compound, symmetry, case, functional, remark, result, experiment
full-Heusler GaMnCo₂, -, -, DFT-LDA, -, N(E) within ~0.2 eV of EF 0.514 states/eV per atom; mean Fermi speed 1.882 10⁵ m/s; spin polarization near the Fermi level 83.36 %; arithmetic mean of the Voigt and Reuss shear moduli 98.84 GPa; E_Hill 261.1 GPa; elastic stiffness coefficient c11 302.1 GPa, -
ordered Mg₀.₅Zn₀.₅O, P4/mmm, -, DFT (PBE), -, V/N 9.9 Å³ per atom, -
NbVO₄, I4₁md, non-spin-polarized, RPBE, doubtful: it includes the strain energy of another functional's geometry, total energy referenced to the ferromagnetically initialised calculation 415.7 meV per V atom, -
Fe₂RuBiO₆, R3, under an applied pressure of 5 GPa, RPBE, not the ground state, N(E) within ~0.2 eV of EF 0.566 states/eV per atom; spin polarization near the Fermi level -72.60 %; maximum spin magnetic moment on a single atom 3.497 μ_B, -
zinc-blende BP, F-43m, -, rev-vdW-DF2, -, V/N 11.7 Å³ per atom, volume = 11.77 Å³/atom (diffraction)
Ti₂BiKO₆, I4̄2m, -, HSE06 hybrid DFT, -, computed energy gap 3.56 eV, "K0.5Bi0.5TiO3 (alloy, P4mm): optical gap = 3.01 eV (ceramic, direct, UV-visible)"
Mg₃Cd₃S₅Te, P3m1, sheared by +6.75% between the [0001] and [11̄00] axes, MACE-MPA-0+D3(BJ) (machine-learned potential), -, E(ε) − E(0) 2.074 meV per atom; shearing stress (τ) 0.377 GPa, -
Na2CO3, C2/m, -, r2SCAN meta-GGA, -, conduction-band effective mass 0.61 mₑ, -
SiPI, Ima2, -, PBE+D3(BJ), without LO-TO splitting, top zone-centre optical mode 569 1/cm, -
ordered Zr₀.₅Ti₀.₅H, Pmmm, -, DFT (PBEsol), -, V/N 11.2 Å³ per atom, -
FeMn₃Ge₄, R3, -, DFT (PBE), -, total magnetic moment per atom 0.90 μB/atom, -
TiBaO₂S, P4/mmm, -, DFT (PBEsol), -, elastic Debye temperature θD 495.5 K, -
AgCuBr₂, P4̄m2, -, DFT (PBEsol), -, ΔEf -0.35 eV atom⁻¹, -
Al₆Co₂Mo₃, P1̄, -, DFT (PBE), -, V/N 14.3 Å³ per atom, -
V₂Mn₂SrO₈, R3̄, -, PBE+U, -, "computed gap between occupied and unoccupied bands at the sampled k-points (may overestimate the band gap, reported as 0 below 0.1 eV) 2.70 eV", -
VTiO₄, I4₁md, -, DFT (PBEsol), -, total magnetic moment per atom 0.17 μB/atom, -